We ran DFT (PBE) on yttrium lithium germanide (YLiGe) in P63mc and found that its energy of formation is -0.72 eV per atom.
We ran DFT (PBE) on SrMg2Si2 in P-3m1 and found that its energy of formation is -0.07 eV per atom.
When ordered Hf0.5Zr0.5N in P-6m2 is calculated with DFT (PBEsol) (remark: without LO-TO splitting), the top optical phonon is 653 cm⁻¹.
We ran PET-OMAD-S (machine-learned potential) on rock-salt BaO in Fm-3m (at 3 GPa) and found that its bulk modulus is 83 GPa. In the lab, BaO (halite, Fm-3m) at ambient pressure shows a bulk modulus of 66.2 GPa (isothermal).
We ran PW91 on gallium antimonide (GaSb) (-3.6% biaxial strain parallel to (001), zero out-of-plane strain) and found that its computed smallest direct gap is 0.533 eV. Experiment gives unstrained GaSb (zincblende, F-43m) a band gap of 0.73 eV (300 K).
We ran PET-OMAD-S+D3(BJ) (machine-learned potential) on zinc-blende BeS in F-43m (at 6 GPa) and found that its volume is 13.0 Å³ per atom.
We ran DFT-LDA on chalcopyrite GaLiTe2 in I-42d (at a pressure of 0.5 GPa) and found that its volume is 27.8 Å³ per atom.
We ran GLLB-SC on beryllium telluride (BeTe) in F-43m and found that its mean electron mass is 0.35 electron masses.
When InAlN2 in P3m1 (-1.6% biaxial strain in the (0001) plane) is calculated with HSE06@PBE, the computed smallest direct gap is 1.976 eV. Measurements on Al0.5In0.5N (alloy, wurtzite, P63mc) find an optical gap of 2.56 eV (film, sputtered on sapphire, degenerate n-type 10^20-10^21 cm-3, Burstein-Moss shifted).
When L12 Ga3Sc is calculated with DFT (PBEsol), the lattice constant a is 4.049 Å, the density is 6.359 g/cm³ and the mean distance to the nearest neighbour is 2.863 Å. Measurements on Ga3Sc (Pm-3m) find a = 4.095 Å (diffraction).
We ran PET-OMAD-S (machine-learned potential) on ordered Ta0.5Nb0.5C in P-6m2 and found that its energy of formation is -0.26 eV per atom.
When cubic F6K2Si is calculated with r2SCAN meta-GGA, the mean electron mass is 0.56 electron masses.
We ran r2SCAN meta-GGA on Pt (at a pressure of 10 GPa) and found that its electron-phonon coupling constant λ is 0.604 and its electrons' mean free path at 300 K is 6.016 nm. Measurements on Pt (Fm-3m) at ambient pressure find an electron–phonon coupling constant of 0.6 (empirical, from tunnelling, Tc and specific heat).
When ZnSiN2 in P3m1 is calculated with DFT (PBEsol), the computed smallest direct gap is 0.718 eV.
When ThCr2Si2-type Co2ScSi2 is calculated with DFT-LDA, the computed band gap is 0.00 eV.
We ran DFT (PBEsol) on Na in Im-3m (started as bcc) and found that its density of states within about 0.4 eV of the Fermi level is 0.455 states/eV per atom, its shear modulus (Hill average) is 3.07 GPa, its Young's modulus (Hill average) is 8.22 GPa, its elastic constant C11 is 9.66 GPa, its elastic constant C12 is 7.96 GPa and its elastic constant C44 is 6.69 GPa. Experiment gives it a shear modulus of 2.53 GPa (bcc, 298 K), a Young's modulus of 6.8 GPa (bcc, 298 K), a C11 of 7.3 GPa (300 K), a C12 of 6.47 GPa (single crystal, 300 K) and a C44 of 4.2 GPa (cubic, single crystal, 298 K, adiabatic).